Computed values

Compound; Symmetry; Case; Functional; Remark; Result; observed
rhombohedral ordered Mg0.25Cd0.25Zn0.5S; R3m, rhombohedral; In_Zn center (site 1 of 2), 1 in 8; DFT (PBE); doubtful: it includes the strain energy of another functional's geometry; substitution energy 1.23 eV; -
(100)-oriented tetragonal HfO4Si surface; P4/nbm, tetragonal; 5.0 Å film; HSE06@PBE; -; electron affinity 2.41 eV; -
tetragonal CsAuI3; I4/mmm; -; HSE06@PBE; -; theoretical band gap 1.11 eV; band gap 1.06 eV (powder, optical absorption edge)
Hf3Se5Te; -; 2D sheet; DFT (PBE); -; ionization energy 5.32 eV; -
(11-20)-oriented hexagonal AsBeNa surface; P6_3/mmc, hexagonal; 5.7 Å film; HSEsol; -; electron affinity 3.01 eV; -
orthorhombic strontium diiodide (SrI2); Pnma, orthorhombic; (001) face, 4.3 Å film; DFT (PBE); -; electron affinity 2.86 eV; -
monoclinic CIY; C2/m, monoclinic; 2D sheet, 2 layers; rev-vdW-DF2; -; cleavage energy 0.28 J/m2; -
Mg2PCl; P-6m2; (11-20) surface, 13.4 Å film; DFT (PBE); -; electron affinity 3.39 eV; -